Crystal  Space group  System  Theory  Remark  Result  measured
Cs5Mn3O6  I-42d  -  r2SCAN meta-GGA  -  largest spin moment on one atom 4.280 μB  -
IrVO3  R3c  -  SCAN  not the ground state  largest spin moment on one atom 1.829 μB  -
Cr₂F₅  C2/c  under uniaxial strain of -2.25% in the [010] direction  DFT (PBE)  -  largest spin moment on one atom 3.609 μB; energy relative to the unstrained cell 3.476 meV/atom; uniaxial stress, positive in tension -2.967 GPa  unstrained Cr2F5 (C2/c): ordered moment = 2.66 μB (for Cr, 2 K, neutron powder diffraction)
Li4TaCo3O8  R-3m  -  r2SCAN meta-GGA  -  largest spin moment on one atom 2.793 μB  -
FeCo2O4  Imma  -  r2SCAN meta-GGA  -  largest spin moment on one atom 4.080 μB  -
SrGd₂Ag₈Ga₃  C2/m  -  PBE+U  -  largest spin moment on one atom 6.950 μB  -
Sr₃Ni₂O₅  Immm  biaxially strained by -2.4% in the (100) plane  vdW-DF2  -  largest spin moment on one atom 0.350 μB; energy relative to the unstrained cell 13.77 meV/atom; mean in-plane stress, positive in tension -6.648 GPa  -
EuGa₄  I4/mmm  biaxially strained by +3% in the (001) plane  DFT (PBE)  -  largest spin moment on one atom 6.566 μB; energy relative to the unstrained cell 8.045 meV/atom; mean in-plane stress, positive in tension 2.052 GPa  -
PbVO3  P4mm  spins alternating (100) planes  SCAN  -  largest spin moment on one atom 0.965 μB  -
Bi4MnGa7O18  P2  -  PBE+U  -  largest spin moment on one atom 3.850 μB  -
VSnO₄  Pnc2  -  r2SCAN0  -  largest spin moment on one atom 1.019 μB  -
Zn₂Cr₂Ta₂O₉  C2  -  r2SCAN meta-GGA  -  largest spin moment on one atom 3.670 μB  -